Simulation summary

[r2SCAN+D4] BiScO3 (R-3), (0001) surface: ionisation energy = 4.67 eV
[DFT-r2SCAN] MgPd2Sb (Fm-3m): mass per unit volume = 8.72 g/cm3, atomisation energy per atom = 3.71 eV atom⁻¹, DOS at E_F = 0.30 per eV per atom
[r2SCAN+rVV10] LaAgC (C2/m), no spin: mass per unit volume = 7.01 g/cm3, atomisation energy per atom = 5.30 eV atom⁻¹, DOS at E_F = 0.434 per eV per atom
[DFT-HSE06] r-boron monosulfide: calculated bandgap energy = 2.95 eV; vs measured: optical gap = 3.1 eV (rhombohedral (r-BS), powder, absorption onset at 400 nm, p-type, UV-vis absorption)
[VASP (PBEsol with hybrid band edges)] Si with 10% Ge, doped with 10^15.5 cm⁻³ Ga and 10^16 cm⁻³ Sb, grown at 900 °C with 10^−1 bar of hydrogen, annealed at 300 °C: common logarithm of the number of holes per cubic centimeter = 6.002, acceptor binding energy = 0.0396 eV, compensating charge density (log10 of the value in cm⁻³) = 16, supersaturation (μ − μ_sat) = -0.784 eV
[DFT-r2SCAN] GaRh2Si (#11): mass per unit volume = 8.91 g/cm3, E_hull (compound itself excluded from the hull) = 63 meV/atom, atomisation energy per atom = 5.32 eV atom⁻¹, DOS at E_F = 0.32 per eV per atom
[DFT-PBE] (10-10) LaRu3Si2 surface (#191): γ_surf = 1.84 J m-2
[DFT-r2SCAN] Ag6Po4Tl (#139): heat of formation = -0.01 eV atom⁻¹
[DFT-r2SCAN] CaRuCdH6 (F-43m): mass per unit volume = 5.05 g/cm3, E_hull (compound itself excluded from the hull) = -21 meV/atom, atomisation energy per atom = 2.99 eV atom⁻¹
[DFT-r2SCAN] AcCsMo2O8 (#87): heat of formation = -2.65 eV atom⁻¹
[DFT-PBEsol] Ir (substrate)/Co1/Ni3/Co1/Rh1/Ru1/Zn1 heterostructure strained by −2.5%: elastic strain energy stored in the magnetic film and capping layer = 2.02 J m-2
[r2SCAN+rVV10] Cl2Mo2Se (#63): mass per unit volume = 5.00 g/cm3, E_hull (compound itself excluded from the hull) = 8 meV/atom, atomisation energy per atom = 4.40 eV atom⁻¹
[DFT-r2SCAN] AsB4V3 (#187): heat of formation = -0.73 eV atom⁻¹
[DFT-r2SCAN] (10-13) CuPrSi surface (#194): γ_surf = 1.35 J m-2
[r2SCAN+rVV10] rubidium zirconate (Rb2ZrO3) (#12): mass per unit volume = 5.12 g/cm3, E_hull (compound itself excluded from the hull) = 74 meV/atom, atomisation energy per atom = 5.34 eV atom⁻¹
[DFT-HSE06] 3R-AgO2Sc: calculated bandgap energy = 3.54 eV; vs measured: optical gap = 3.8 eV (powder, diffuse reflectance)
[VASP (RPBE)] Rh/Ru/Ir(111) at −0.2% strain, 50 °C: ε_d = -1.88 eV, lowest ΔE for place exchange with the second layer = 0.41 eV, E_ads,CO = -1.40 eV, metal–CO stretching wavenumber at the top site = 463 cm⁻¹
[r2SCAN+rVV10] (001) AuCsPt2S4 surface (#65): γ_surf = 0.15 J m-2
[DFT-r2SCAN] rocksalt potassium bromide (#225): mean atomic volume = 36.1 A^3/atom; vs measured: volume = 35.94 Å³/atom (diffraction)
[r2SCAN+rVV10] ThNH (R-3m), (0001) surface: γ_surf = 0.66 J m-2
[our DFT code (LDA)] TaC/HfO2 (1.2 nm)/SiO2 (0.4 nm) with 1 Ti in the cap plane and 3 C in the oxygen plane: gate voltage at threshold = 0.550 V, channel charge density = 3.43 10¹²/cm², WF_eff = 4.73 eV, ideal work of adhesion = 8.31 J m-2
[DFT-r2SCAN] CrVO4-type aluminum phosphate: mean atomic volume = 9.7 A^3/atom; vs measured: AlPO4 (P3121): volume = 12.86 Å³/atom (diffraction)
[r2SCAN+rVV10] Ta2Se3 (P-6m2), no spin: mass per unit volume = 9.37 g/cm3, atomisation energy per atom = 5.83 eV atom⁻¹, DOS at E_F = 0.196 per eV per atom; vs measured: Ta2Se3 (Mo2S3 type, P21/m): density = 10.04 g/cm³ (X-ray density, X-ray diffraction)
[r2SCAN+rVV10] BGeMo (#63): heat of formation = -0.07 eV atom⁻¹